First-principles data

Task: estimate the DFT (PBEsol) result for Ca2 O4 Pt1 in Imma.
Answer: formation energy -2.00 eV/atom

Task: estimate the WC result for zinc-blende SiGe.
Answer: theoretical smallest direct gap 1.567 eV

Q: What does DFT (r2SCAN) give for As1 In6 N1 P4 in P3m1 (pressurized to 2 GPa)?
A: The change in volume is -2.638 %.

Task: estimate the DFT (r2SCAN) result for strontium orthoplumbate in P2_1/m.
Answer: volume 18.7 Å³/atom
In the lab, Sr2PbO4 (Pbam) shows a volume of 15.47 Å³/atom (diffraction).

Q: What does PET-OMAD-S+D3(BJ) (machine-learned potential) give for Cs1 I6 In2 La1 in R3?
A: The elastic constant C11 is 13.80 GPa, the elastic constant C12 is 14.38 GPa, the elastic constant C13 is 10.31 GPa, the elastic constant C33 is 10.65 GPa and the elastic constant C44 is 0.96 GPa.

Q: What does HSE06+D3(BJ) give for Cu1 F6 O2 in P-1 (pressurized to 1 GPa)?
A: The volume is 12.2 Å³/atom.

Q: What does evGW0@PBEsol give for Ba4 O12 Pb1 Zr3 in Im-3m?
A: The theoretical band gap is 3.63 eV.

Task: estimate the HSE12s result for Al1 In1 Sb2 in P3m1 ((11-20) plane strained biaxially by +1.5%).
Answer: theoretical band gap 0.79 eV

Q: What does MACE-MPA-0 (machine-learned potential) give for Al2 C2 Hf3 V1 in P3m1?
A: The lowest optical phonon at the zone centre (negative if imaginary) is 55.09 cm⁻¹.

Task: estimate the OFR2 result for C3 Ge1 Pb3 Sn1 in R3m.
Answer: density of states within about 0.2 eV of the Fermi level 0.401 states/eV per atom

Task: estimate the BEEF-vdW result for Au4 Br1 Cl1 Rb6 in I4/mmm (keeping the Cs6Au4BrCl lattice).
Answer: theoretical band gap 1.36 eV

Task: estimate the r²SCAN+rVV10 result for Ba2 Cl1 Ga1 O3 in P4/nmm.
Answer: theoretical band gap 2.42 eV

Task: estimate the MACE-MPA-0 (machine-learned potential) result for La1 O4 Sr1 in Cm.
Answer: lowest optical phonon at the zone centre (negative if imaginary) 99.50 cm⁻¹

Task: estimate the RPA@r²SCAN result for ScAlN2 in P4/nmm.
Answer: formation energy -1.67 eV/atom

Q: What does r²SCAN+rVV10 give for Pt2 Se4 Te2 Zr1 in P-3m1?
A: The density of states within about 0.2 eV of the Fermi level is 0.246 states/eV per atom.

Q: What does OFR2 give for CoB2 in P63/mmc?
A: The volume is 7.7 Å³/atom.

Q: What does DFT (PBEsol) give for K2LiNbO4 in I-4?
A: The formation energy is -2.28 eV/atom.

Q: What does evGW0@PBEsol give for Sc2S2Te in Immm (+4.5% biaxial strain in the (100) plane)?
A: The theoretical band gap is 1.98 eV.

Q: What does hybrid DFT (HSE06) give for Pt3 Rh1 in Pm-3m (remark: doubtful: it includes the strain energy of another functional's geometry)?
A: The formation energy is 0.01 eV/atom.

Task: estimate the HSE06+BSE result for Al1 K1 O4 Si1 in I-4 ((110) plane strained biaxially by +3.6%).
Answer: binding energy of the lowest direct exciton 1.102 eV and refractive index at 589 nm with excitons 1.581
In experiments on unstrained Al1 K1 O4 Si1 (kalsilite, P63), the refractive index is 1.54 (at 589 nm, anisotropic crystal).

Task: estimate the AM05 result for Ga1 In1 Te2 in P4/mmm (pressurized to 1.5 GPa) (remark: doubtful).
Answer: density of states within about 0.2 eV of the Fermi level 0.442 states/eV per atom and mean Fermi velocity 8.045 10⁵ m/s

Q: What does SevenNet-l3i5 (machine-learned potential) give for N1 Nb1 Ti1 in P4/nmm?
A: The volume is 13.2 Å³/atom.

Q: What does DFT (PBEsol) give for Br2 Cs1 In1 in R-3m (+2.25% (0001) biaxial strain, out-of-plane dimension fixed)?
A: The theoretical band gap is 2.42 eV.

Task: estimate the HISS+SOC result for Ba2 La1 Nb1 O6 in R-3 ((0001) plane strained biaxially by +0.8%).
Answer: theoretical smallest direct gap 5.422 eV

Task: estimate the DFT (PBEsol) result for Au1 Ir2 Zn3 in P4/mmm.
Answer: bulk modulus 198 GPa

Q: What does r²SCAN+D3(BJ) give for 1T-hafnium(IV) selenide in P-3m1 (under uniaxial strain of -1% in the [0001] direction)?
A: The volume is 24.9 Å³/atom.

Task: estimate the hybrid DFT (HSE06) result for ZrAgCu4 in F-43m (remark: without LO-TO splitting).
Answer: highest zone-center phonon 309 cm-1

Q: What does SG4 give for Cs4BeBi2 in R-3m (remark: without LO-TO splitting)?
A: The highest zone-center phonon is 649 cm-1.

Task: estimate the DFT-LDA result for trifluorophosphine in Ama2 (pressurized to 1 GPa).
Answer: theoretical smallest direct gap 5.574 eV

Task: estimate the DFT (r2SCAN) result for Ir1 Rh2 Zn1 in Cmmm.
Answer: density of states within about 0.2 eV of the Fermi level 0.798 states/eV per atom, mean Fermi velocity 4.789 10⁵ m/s, shear modulus (Hill average) 118.0 GPa, Young's modulus (Hill average) 307.3 GPa, Poisson's ratio (Hill average) 0.303 and longitudinal speed of sound in a polycrystal 5.458 km/s

Q: What does DFT (PBEsol) give for Ba2 Bi3 in Immm ((001) plane strained biaxially by +2%)?
A: The lowest optical phonon at the zone centre (negative if imaginary) is 37.95 cm⁻¹.

Q: What does DFT (PBEsol) give for tin(IV) nitride in Pnma?
A: The formation energy is 0.23 eV/atom.